Simulation summary

## AlO3Sr (No. 221), on the lattice of SrFeO3
HSE06 results
DOS near E_F (about ±0.2 eV): 0.451 states/eV per atom

## NiPt (No. 51), at 9 GPa
r²SCAN results
DOS near E_F (about ±0.2 eV): 0.909 states/eV per atom
mean magnitude of the group velocity on the Fermi surface: 3.590 10⁵ m/s
DOS spin polarization near E_F: -61.53 %
largest local magnetic moment (spin contribution): 0.910 μB
expt.: Ni0.5Pt0.5 (alloy, Fm-3m) at ambient pressure: ordered moment 0.28 μB (for Ni, magnetic diffuse neutron scattering)

## Ag2InSc3 (No. 123), on the lattice of Sc3Zn2In
BEEF-vdW results
DOS near E_F (about ±0.2 eV): 0.940 states/eV per atom

## BaGe2 (No. 191)
r²SCAN results
DOS near E_F (about ±0.2 eV): 0.480 states/eV per atom
single-crystal elastic constant C11: 53.74 GPa
single-crystal elastic constant C12: 54.59 GPa
single-crystal elastic constant C13: 22.67 GPa
single-crystal elastic constant C33: 75.32 GPa
single-crystal elastic constant C44: 32.85 GPa